{"formula": "monoclinic InAsS2Se2", "sg": "C2", "xc": "r2SCAN", "volume [Å³/atom]": 28}
{"formula": "Mg8Sb3AsN2", "sg": "Amm2", "xc": "PBEsol", "volume [Å³/atom]": 19}
{"formula": "tetragonal sodium actinium lead selenide NaAcPb2Se4", "sg": "I-4m2", "xc": "HSE06", "volume [Å³/atom]": 30}
{"formula": "orthorhombic silver cadmium indium selenide AgCd2InSe4", "sg": "Fmm2", "xc": "r2SCAN", "volume [Å³/atom]": 28}
{"formula": "chalcopyrite AgAlTe2", "xc": "HSE06", "volume [Å³/atom]": 31, "expt.": "volume 29.31 Å³/atom (diffraction)"}
{"formula": "Sn4SbP2", "sg": "R-3m", "xc": "PBEsol", "volume [Å³/atom]": 25}
{"formula": "tetragonal Ca-Au-Zn compound Ca5AuZn4", "sg": "P4/mmm", "xc": "PBEsol", "volume [Å³/atom]": 23}
{"formula": "HfSnO4", "sg": "P2/c", "xc": "r²SCAN+D3(BJ)", "volume [Å³/atom]": 12}
{"formula": "tetragonal rubidium strontium tin telluride Rb2SrSnTe4", "sg": "I-42m", "xc": "PBEsol", "volume [Å³/atom]": 37}
{"formula": "VCr2", "sg": "Fd-3m", "xc": "MACE-MPA-0 (machine-learned potential)", "volume [Å³/atom]": 13}
{"formula": "tetragonal hafnium titanium nitride Hf4TiN5", "sg": "I4/m", "xc": "SevenNet-l3i5 (machine-learned potential)", "volume [Å³/atom]": 11}
{"formula": "L-Mg2NF", "xc": "r2SCAN", "volume [Å³/atom]": 11, "expt.": "volume 11.00 Å³/atom (diffraction)"}